crystal	space group	system	functional	remark	result	measured
c-BN	-	+2.25% shear strain between [110] and [001]	r²SCAN	without LO-TO splitting	highest zone-center phonon frequency 1077 cm-1	unstrained BN (zinc blende (cubic), F-43m): highest zone-centre phonon = 1056 cm⁻¹ (Raman scattering)
MgAl2Se4	I-42m	-1.5% biaxial strain in the (001) plane	DFT-LDA	-	energy relative to the unstrained cell 3.088 meV/atom; mean in-plane stress, positive in tension -1.344 GPa	-
BAl2PAs2	I-4m2	-	PET-MAD-S 1.6 (machine-learned potential)	-	lowest optical phonon at the zone centre (negative if imaginary) 123.0 cm⁻¹	-
Cd3SeSTe	C222_1	-	DFT-LDA	doubtful: it includes the strain energy of another functional's geometry	energy of mixing from Cd3Se2Te and Cd3S2Te in the I-4m2 structure 0.350 meV/atom	-
Mg2SeTe	P3m1	-	PBEsol on HSE06 bands + SOC	-	electron mobility at 300 K (mean over directions) 291.0 cm²/(V s); electron mobility at 300 K (in the basal plane) 289.7 cm²/(V s); electron mobility at 300 K (along c) 293.4 cm²/(V s); electron mobility at 300 K (in the strained plane, on average) 289.7 cm²/(V s); electron mobility at 300 K (normal to the strained plane) 293.4 cm²/(V s); hole mobility at 300 K (mean over directions) 34.47 cm²/(V s)	-
Ni2AgAl3	Cmmm	-	HSE	without LO-TO splitting	highest zone-center phonon frequency 344 cm-1	-
YTlSe2	P63/mmc	-	GGA-PBEsol	-	static dielectric constant 21.9	-
magnesium telluride (MgTe)	F-43m	-1% uniaxial strain along [001]	r²SCAN	-	density 3.741 g/cm³; mean distance to the nearest neighbour 2.798 Å; shortest distance from Mg to its first shell of neighbours 2.798 Å; longest distance from Mg to its first shell of neighbours 2.798 Å; mean transverse strain 0.401 %	unstrained MgTe (wurtzite, P63mc): density = 3.85 g/cm³